## BaRh2GeP (I4mm), (100) surface, 6.0 Å film
r²SCAN results
DOS within ~0.2 eV of E_F: 0.474 states/eV per atom

## InTe (Fm-3m), W substituting for In, 1 in 16
optB86b-vdW results
DOS within ~0.4 eV of E_F: 0.437 states/eV per atom

## Ca1 Ni1 Si2 (11-20) surface (No. 194), thickness t = 9.6 Å
r2SCAN+rVV10 results
DOS within ~0.2 eV of E_F: 0.395 states/eV per atom

## Mg2 Pb2 S5 Sn1 (11-20) surface (No. 166), thickness t = 3.9 Å
HSE results
ionization potential: 5.67 eV

## YMnPt6 (P4/mmm), Zn substituting for Pt (next to 4 Mn and 8 Pt), 1 in 24
r2SCAN+rVV10 results
remark: doubtful: it includes the strain energy of another functional's geometry
energy of substitution: -0.70 eV

## Mo2 S8 Ta1 W1 (No. 6), neutral W antisite on the Mo site (WMo) (site 2 of 2), supercell size: 24 atoms, reference: pure elements
PET-OMAD-S (machine-learned potential) results
remark: doubtful: it includes the strain energy of another functional's geometry
energy of formation: 0.20 eV

## Au3 In2 Pt1 (100) surface (No. 12), thickness t = 6.3 Å
HSE results
DOS within ~0.2 eV of E_F: 0.248 states/eV per atom

## Al4 Ni1 Sc2 Si2, (001) film, about 9 Å thick, orientation given in the ordered crystal's axes, with magnesium in place of the outermost scandium
GGA-PBEsol results
mean distance to the closest neighbouring atom: 2.567 angstrom
height difference Δz between the highest and lowest atoms: 7.264 angstrom
distance from a substituent to the closest unsubstituted atom of the slab: 2.846 angstrom

## Mg4 Zn5 Zr1 (110) surface (No. 123), thickness t = 9.1 Å
r²SCAN results
DOS within ~0.2 eV of E_F: 0.432 states/eV per atom

## Au2 Cu2 Pd1 Zn2 (001) surface (No. 12), thickness t = 18.8 Å
r2SCAN+SOC results
remark: doubtful: it includes the strain energy of another functional's geometry
surface energy: 1.42 J/m2

## Al4 Mn1 Pt2 (No. 166)
GGA-PBEsol results
DOS within ~0.4 eV of E_F: 0.562 states/eV per atom
spin polarization P close to the Fermi level: -61.00 %
maximum local spin moment: 2.177 μB

## O4 Ti1 Zr1 (No. 8)
SevenNet-l3i5 (machine-learned potential) results
formation energy per atom: -3.15 eV per atom
observed: O4 Ti1 Zr1 (orthorhombic alpha-PbO2 type, disordered, Pbcn): formation enthalpy = -2015 kJ/mol, or -3.481 eV/atom (powder, 298 K, oxide-melt solution calorimetry with tabulated oxide enthalpies)

## Co1 Ni2 Pt1 (100) surface (No. 119), thickness t = 7.2 Å
HSE results
theoretical energy band gap: 0.00 eV

## GdAl2Si2 (P-3m1), Ca substituting for Gd, 1 in 6
GGA-PBEsol results
energy of substitution: 0.55 eV

## Ge1 S2 (No. 122), substitutional Pt on the Ge site (PtGe), 1-in-10 replacement
r²SCAN results
total spin moment m_s of the cell: 1.999 μB
maximum local spin moment: 0.627 μB

## MgB (R-3m)
r²SCAN results
DOS within ~0.2 eV of E_F: 0.216 states/eV per atom
mean Fermi speed: 7.310 10⁵ m/s

## C1 Cr1 Mo1 (11-20) surface (No. 156), thickness t = 5.9 Å
HSE results
remark: doubtful: it includes the strain energy of another functional's geometry
surface energy: 2.60 J/m2

## InGaPSb (P3m1), Te substituting for Sb, 1 in 9
vdW-DF3-opt1 results
theoretical energy gap between occupied and unoccupied states: 0.000 eV

## Al5 Ni4 Ta1 (No. 123)
r²SCAN results
volume: 12.7 Å³ per atom

## BaMg2Au2 (I4/mmm), neutral Au vacancy, 25-atom cell
r²SCAN results
average outward breathing displacement of the defect's nearest neighbours: 0.070 angstrom
max. displacement of host atoms: 0.155 angstrom

## Al3 As3 In4 P4 (No. 8), substitutional S on the As site (SAs) (site 2 of 3), 1-in-9 replacement
SevenNet-0 (machine-learned potential) results
energy of substitution: -0.66 eV

## Ag3 Cd3 Mg2 (No. 187), neutral missing Cd atom (VCd), calculated in a cell of 24 atoms
r²SCAN results
remark: doubtful
DOS within ~0.4 eV of E_F: 0.279 states/eV per atom

## Al1 Nb1 O4 (No. 216), substitutional F on the O site (FO), 1-in-16 replacement
r²SCAN results
remark: doubtful: differences from other cells or methods may come from unequal k-meshes, smearings or other settings
maximum local spin moment: 0.483 μB

## Al9 Ta1 Ti2 (No. 2), substitutional Si on the Al site (SiAl) (site 3 of 4), 1-in-18 replacement
r²SCAN results
DOS within ~0.4 eV of E_F: 0.291 states/eV per atom